Ruddlesden-Popper Sr3Mo2O7 (I4/mmm): theory against experiment

Lattice constant a
- calculated, PBEsol: 3.95 Å
- calculated, PBE: 3.993 Å
- measured: 3.967 Å (powder, X-ray diffraction)

Lattice constant c
- calculated, PBEsol: 20.37 Å
- calculated, PBE: 20.59 Å
- measured: 20.588 Å (powder, X-ray diffraction)